Calculated properties

| Crystal | Space group | System | Theory | Remark | Result | expt. |
|---|---|---|---|---|---|---|
| wurtzite ZnO(10-10) | - | 5.6 Å thick | HSE06@PBE | - | electron affinity 4.3 eV | electron affinity = 4.6 eV ((10-10) face) |
| Ga3AlAs4 | P1 | under +1% of biaxial strain in the (001) plane ({311} on the underlying cubic axes) | GGA-PBEsol | - | calculated widest gap near the Fermi level 0.536 eV; calculated gap between filled and empty levels 0.536 eV | Ga0.75Al0.25As (alloy, F-43m): band gap = 1.81 eV (film, 300 K, direct, reflectivity) |
| α-quartz SiO2(0001) | - | 5.5 Å thick | DFT-LDA | doubtful: it includes the strain energy of another functional's geometry | surface energy 2.5 J/m² | SiO2 (quartz, P3121): mean surface energy = 0.78 J/m² (powder) |
| Ga2AlAs3(010) | Imm2, #44 | 18.1 Å thick | r2SCAN meta-GGA | - | surface energy 0.7 J/m² | - |
| Si2N2O | - | (110)-oriented slab, ~9 Å thick, outermost N replaced by P | GGA-PBEsol | - | calculated band gap 1.9 eV | - |
| CsNa2BO3(100) | Pmmn, #59 | 11.7 Å thick | HSE06@PBE | - | calculated smallest direct gap 3.916 eV | - |
| HfTiN2 | P4/mmm | (110) surface, 8.7 Å film | GGA-PBE | - | work function 2.3 eV | - |
| GaAlO3 | R-3 | (11-20) surface, 9.9 Å film | GGA-PBEsol | - | ionization potential 7.1 eV | - |
| TiSnSe(11-20) | P3m1, #156 | 8.4 Å thick | MACE-MPA-0 (machine-learned potential) | - | surface energy 0.5 J/m² | - |
| BAl3P2As2 | P3m1, #156 | neutral Va_P (next to 4 Al), 32-site supercell, all Δμ = 0 relative to the elemental phases | DFT-LDA | - | formation energy 3.9 eV | - |
| Ti2NbMoAl12 | Pmmm | Ge substituting for Al (site 5 of 6), 1 in 24 | PET-OMat-S (machine-learned potential) | - | substitution energy 0.1 eV | - |
| ScCd3 | - | (0001)-oriented slab, ~10 Å thick, outermost Cd replaced by Mg | HSEsol | doubtful: this k-mesh is coarse for a metal | work function 4.0 eV | - |
| NbWO4 | P-6m2 | Sb substituting for Nb, 1 in 4 | PBE+D3(BJ) | - | density of states within about 0.4 eV of the Fermi level 0.267 states/eV per atom | - |
| CrB-type NiB(001) | - | 8.9 Å thick | GGA-PBEsol | - | surface energy 2.8 J/m² | - |
| GeSiN2O | Cm | - | SevenNet-l3i5+D3(BJ) (machine-learned potential) | - | volume 13 Å³ per atom | - |
| HfSnS3Se | Cm, #8 | 2D sheet, layer count 1 | MACE-MPA-0 (machine-learned potential) | doubtful: it includes the strain energy of another functional's geometry | formation energy -0.9 eV per atom | - |